Simulation summary

Task: estimate the G₀W₀@r2SCAN result for BaCdO2 (space group Pnma).
Answer: calculated E_g,dir − E_g (G0W0, no excitonic effects) 0.10 eV

Experiment gives AlN (P63mc) a density of 3.255 g/cm³ (ceramic, 98-99.8% purity) and a cohesive energy of 5.81 eV per atom (wurtzite).
Task: estimate the DFT (r2SCAN) result for wurtzite AlN (space group P6₃mc).
Answer: theoretical density 3.27 g/cm3 and energy of cohesion 5.82 eV per atom

Q: What does r2SCAN+rVV10 give for orthorhombic Nb₃Rh₇ (space group Cmmm)?
A: The atomic volume is 15 A^3/atom.

In experiments on the (111) surface of Rh (Fm-3m), the work function is 5.46 eV (single crystal, (111) face, recommended value from a review of measurements).
Task: estimate the DFT (r2SCAN) result for face-centered cubic Rh(111) surface.
Answer: work function φ 5.1 eV

Task: estimate the DFT (r2SCAN) result for tetragonal SSi₃Th₄(100) surface (space group I4/mmm) (remark: on (100), N next to Th, H to Si and Th).
Answer: dissociation barrier of adsorbed NH₃ (r2SCAN) 1.04 eV, r²SCAN barrier height E_b for dissociative chemisorption of gaseous NH₃ 0.01 eV, adsorption energy ΔE_ads of NH₃ dissociated into neighboring fragments, calculated with r2SCAN -0.78 eV and r2SCAN saddle-point energy for NH₃ dissociation 0.005 eV

Task: estimate the r2SCAN+rVV10 result for Y7In3O2 (space group I4/mmm).
Answer: theoretical density 5.89 g/cm3, energy of cohesion 5.11 eV per atom and D(E_F) 0.428 per eV per atom

Q: What does RPBE give for orthorhombic GaSb₂Sm(131) surface (space group C222₁)?
A: The ΔE_N (RPBE) is 0.53 eV.

Q: What does the study of a defect in HSE06 (with r2SCAN's lattice and size correction) give for Nb on Ga's site in La4Ga2O9 (space group P21/c)?
A: The donor ionisation energy E_C − E_D calculated with HSE06 is 1.24 eV, the defect acceptor ionization energy E_A − E_V calculated with HSE06 is 4.20 eV and the deepest defect level from the nearest band edge (HSE06) is 1.74 eV.

When BaPt (P63/mmc) is measured, the volume is 30.01 Å³/atom (293 K, diffraction).
Task: estimate the DFT (r2SCAN) result for cubic BaPt (space group Fm3̄m).
Answer: atomic volume 33 A^3/atom

Task: estimate the DFT (r2SCAN) result for monoclinic AsMg₂P₃Si₂(301̄) surface (space group C2).
Answer: specific surface energy 0.9 J/m2

Task: estimate the DFT (PBEsol) result for monoclinic FeGe₂₄Sc₄V₂₃(110) surface (space group C2).
Answer: specific surface energy 2.0 J/m2

Task: estimate the r2SCAN+rVV10 result for Rb8Na (space group I4/mmm).
Answer: atomic volume 85 A^3/atom

Q: What does RPBE give for tetragonal VZnZr(001) surface (space group I4/mmm)?
A: The ΔE_H (RPBE) is -0.52 eV, the DFT-RPBE OH adsorption energy is -1.517 eV and the E_ads(H) − E_ads(OH) (RPBE) is 1.00 eV.

Task: estimate the DFT (r2SCAN) result for the (001) surface of TaBe (space group Cmcm).
Answer: work function φ 4.1 eV

Task: estimate the DFT (r2SCAN) result for hexagonal Cu₅Si (space group P6̄2m).
Answer: bulk modulus B_0 167 GPa

Q: What does DFT (r2SCAN) give for orthorhombic CoGeY(101) surface (space group Pnma)?
A: The specific surface energy is 1.1 J/m2.

Q: What does hybrid DFT (HSE06) give for monoclinic As₇In₂₄O₅₆Sb (space group C2)?
A: The calculated band gap with SOC is 2.51 eV.

Task: estimate the DFT (r2SCAN) result for YAlTeO6 (space group P-31c).
Answer: ΔH_f -2.6 eV per atom

Task: estimate the r2SCAN+U result for cubic Co₇Nb₈O₄₈Sr₁₆Zn (space group Fm3̄m).
Answer: highest magnetic moment on any atom 1.00 μ_B, saturation magnetic polarisation J_s 0.01 T and energy of the lowest non-ferromagnetic order relative to the ferromagnetic state 1 meV per magnetic atom

Q: What does r2SCAN+rVV10 give for a neutral cadmium vacancy in cubic CdSe₄Zn₃ (space group P4̄3m) (at the Cd-rich extreme)?
A: The formation enthalpy is 3.5 eV.

Task: estimate the DFT (r2SCAN) result for tetragonal O₁₉Sc₂₀ (space group I4/m).
Answer: ΔH_f -3.0 eV per atom

Task: estimate the DFT (r2SCAN) result for the (201) surface of CaSmGa (space group Pnma).
Answer: work function φ 3.0 eV

Task: estimate the DFT (r2SCAN) result for Ba7Sn(BO3)6 (space group R-3).
Answer: bulk modulus B_0 69 GPa

Task: estimate the r2SCAN+rVV10, against HSE06's band edges result for a bismuth atom occupying a tellurium lattice site in hexagonal TeZn (space group P6₄22).
Answer: acceptor ionization energy 0.09 eV and distance of the deepest charge transition level from the closer band edge 0.09 eV